First-principles data

Formula  Symmetry  Case  Functional  Volume [Å³ per atom]  measured
monoclinic BiSbTe3  P21/m, No. 11  biaxial ε∥ = +1%, (001) plane  MACE-MPA-0+D3(BJ) (machine-learned potential)  33  -
rhombohedral Au2Ba3  R-3, No. 148  -  GGA-PBEsol  36  -
monoclinic ordered Sn0.75Si0.25Se2  C2/m, No. 12  -  GGA-PBEsol  24  -
orthorhombic ordered GaAs0.5Sb0.5  Pmm2, No. 25  -  CHGNet 0.3.0 (machine-learned potential)  27  -
tetragonal Ge2Th3  P4/mbm, No. 127  biaxial ε∥ = -0.75%, (001) plane  GGA-PBEsol  25  unstrained Ge2Th3 (P4/mbm): volume 26.51 Å³/atom (diffraction)
orthorhombic Cl3CoNa  Cmcm, No. 63  biaxial ε∥ = +1.6%, (001) plane  GGA-PBE  21  -
monoclinic ordered Ge0.2Si0.8  Cm, No. 8  -  SevenNet-0 (machine-learned potential)  21  -
RhPd  P4/mmm  -  GGA-PBEsol  14  -
SnSiO4  C2  -  GGA-PBEsol  18  -
tetragonal ordered Zr0.25Ti0.75O2  P-4m2, No. 115  [110] axis strained uniaxially by -1.5%  GGA-PBEsol  12  -
CuAu-ordered Ga2PAs  P-4m2  -  GFN1-xTB (tight binding)  23  -
LiY2Pt  Fm-3m  -  r2SCAN meta-GGA  22  -
monoclinic NbS5Ta  Pm, No. 6  -  GGA-PBE  25  -
cubic Cl6CuInRb2  Fm-3m, No. 225  biaxial ε∥ = +1.2%, (001) plane  GGA-PBEsol  25  -
orthorhombic Co4Nb2TaTi  Amm2, No. 38  [001] axis strained uniaxially by +0.8%  PET-MAD-S 1.6 (machine-learned potential)  14  -
Si7C  Amm2  -1.2% biaxial strain in the (001) plane  GGA-PBE  17  -
cubic perovskite cesium tin bromide  -  [110] axis strained uniaxially by -1%  PET-OMat-S (machine-learned potential)  41  -
tetragonal IrNa8O8Pt  P4/m, No. 83  [110] axis strained uniaxially by +2.4%  PET-OMAD-S (machine-learned potential)  13  -
monoclinic ordered Ga1.5Al0.5O3  Cm, No. 8  [010] axis strained uniaxially by -1.2%  PET-OMAD-S (machine-learned potential)  10  -
tetragonal Al8Fe4Th  I4/mmm, No. 139  [110] axis strained uniaxially by +0.75%  GGA-PBEsol  15  -
Ga5AlN6  P31m  +1.5% biaxial strain in the (0001) plane  r2SCAN meta-GGA  11  -
HfRh3  Pm-3m  at 12 GPa  r2SCAN meta-GGA  14  HfRh3 (Pm-3m) at ambient pressure: volume 14.96 Å³/atom (diffraction)
ZrNBr  Pmmn  -1.6% biaxial strain in the (001) plane  MACE-MPA-0+D3(BJ) (machine-learned potential)  21  unstrained ZrNBr (Pmmn): volume 21.37 Å³/atom (diffraction)
hexagonal Co2Fe  P-6m2, No. 187  under 12 GPa  EAM (force field)  11  -
orthorhombic ordered Cu3Sn0.5Ge0.5  Pmm2, No. 25  -  PET-MAD-S 1.6 (machine-learned potential)  13  -
rhombohedral Co3NiSi8  R-3m, No. 166  -  GFN1-xTB (tight binding)  14  -
monoclinic MoNb2W2  Cm, No. 8  biaxial ε∥ = -1.5%, (001) plane  PET-OMat-S (machine-learned potential)  17  -
orthorhombic Bi2Y  Cmcm, No. 63  -  r2SCAN meta-GGA  30  -
orthorhombic ordered Hf0.25Zr0.5Ti0.25N  Pmm2, No. 25  [100] axis strained uniaxially by +2%  GGA-PBE  12  -
HgRuPBi  R3m  -  GGA-PBE  22  -
orthorhombic Ag2InSn  Cmmm, No. 65  biaxial ε∥ = -1%, (010) plane  GGA-PBE  21  -
orthorhombic HfV2W3  Cmmm, No. 65  -  SevenNet-l3i5 (machine-learned potential)  16  -